Crystal  Symmetry  Theory  Average volume per atom [Å³/atom]  lab value
ZnPdSr7  C2/m, #12  r2SCAN meta-GGA  44.4  -
Ti2La2O5Te2  I4/mmm, #139  r2SCAN meta-GGA  19.5  -
HgSO4  C2  r²SCANh  15.1  HgSO4 (Pmn21): volume = 12.59 Å³/atom (diffraction)
Cu3MnFeS4  I-42m  r2SCAN meta-GGA  17.4  -
Ta3Co2Be  Fd-3m  r2SCAN meta-GGA  13.7  -
HgCH3Cl  P21/m, #11  r²SCAN+D4  16.3  -
pyrochlore Ni2Hg2OF6  -  r²SCAN+U+rVV10  12.5  volume = 12.51 Å³/atom (diffraction)
Ta2CaO5Cl2  I4/mmm, #139  r²SCAN+rVV10  16.8  -
NaAuSO4  C2/c  r2SCAN meta-GGA  14.5  -
Ti5Gd2Te12  P-3, #147  r²SCAN+rVV10  29.2  -
GaZn3IrGd  Cmcm, #63  r²SCAN+rVV10  17.5  -
YbBrF  P4/nmm  r²SCAN+D4  19.9  -